Q: What does GGA-PBEsol give for AgAu2TlTiS4 (space group P-42m)?
A: The transverse elastic wave velocity in the polycrystal is 1.156 km/s and the Debye temperature Θ_D from the average sound velocity is 135.1 K.

Task: estimate the PET-OMat-S (machine-learned potential) result for tetragonal Nb7Ir (space group #139).
Answer: formation energy -0.21 eV/atom

Q: What does r2SCAN+D3(BJ)-ATM+SOC give for orthorhombic Rb2Au2SeTe (space group #38)?
A: The mean atomic volume is 34.6 Å^3/atom.

Task: estimate the GGA-PBEsol result for tetragonal CaMgPd6 (space group #123) (remark: without LO-TO splitting).
Answer: highest phonon wavenumber at q = 0 (without LO–TO splitting) 270 cm^-1

Task: estimate the GGA-PBEsol result for orthorhombic gallium oxide (space group #60) (uniaxially strained by +2% along [001]) (remark: without LO-TO splitting).
Answer: highest phonon wavenumber at q = 0 (without LO–TO splitting) 685 cm^-1
In experiments on unstrained Ga2O3 (β, C2/m), the highest zone-centre phonon is 766.7 cm⁻¹ (298 K, Ag(10), highest Raman-active mode).

Task: estimate the GGA-PBEsol result for monoclinic ordered Si0.25Sn0.75O2 (space group #12).
Answer: Debye temperature Θ_D from the average sound velocity 603.1 K

Q: What does r²SCAN give for hexagonal Ti4GeC2S (space group #187)?
A: The mean atomic volume is 12.9 Å^3/atom.

Q: What does SevenNet-0 (machine-learned potential) give for TiWNi2Zn2 (space group P-3m1)?
A: The lowest q = 0 optical phonon frequency ν_opt (minus sign if imaginary) is 73.18 cm^-1.

Q: What does r²SCAN give for trigonal Sc3Zn2Ge (space group #164)?
A: The mean atomic volume is 18.4 Å^3/atom.

Task: estimate the AM05 result for monoclinic ordered Sn0.4Si0.6 (space group #8).
Answer: theoretical VBM–CBM gap 0.00 eV

Q: What does AM05 give for trigonal PdNi2InSb (space group #156) (under 10 GPa)?
A: The near-Fermi-level density of states (DOS, window half-width ≈ 0.2 eV) is 0.482 states/eV per atom.

Task: estimate the GGA-PBEsol result for tetragonal Zn2GeSiN4 (space group #121).
Answer: static ε_r 10.0

Task: estimate the MGGAC result for orthorhombic Ga2AlAs3 (space group #20).
Answer: hole eff. mass (directional harmonic avg.) 0.245 m_0

Task: estimate the r²SCAN result for monoclinic Cu2ZnSnSe3Te (space group #8) (ε_biax = +2.4% in the (001) plane) (remark: without LO-TO splitting).
Answer: highest phonon wavenumber at q = 0 (without LO–TO splitting) 213 cm^-1

Q: What does PET-OMat-S+D3(BJ) (machine-learned potential) give for tetragonal CZTS (space group #82) (uniaxially strained by -3% along [001])?
A: The mean κ_lat (T = 300 K) is 9.453 W/mK, the lattice thermal conductivity κ_⊥ (normal to c) at 300 K is 9.608 W/mK, the κ_L along the c axis at 300 K is 9.142 W/mK and the isotopically pure lattice thermal conductivity κ_pure at 300 K, averaged over x, y and z is 9.623 W/mK.
Experiment gives unstrained Cu2ZnSnS4 (I-4) a thermal conductivity of 5.1 W/(m K) (single crystal, 295 K, 3-omega method) and a thermal conductivity of 4.72 W/(m K) (300 K).

Q: What does HSE give for rhombohedral Li4RaSb2 (space group #166) (ε_biax = -0.5% in the (0001) plane)?
A: The lowest q = 0 optical phonon frequency ν_opt (minus sign if imaginary) is 60.14 cm^-1.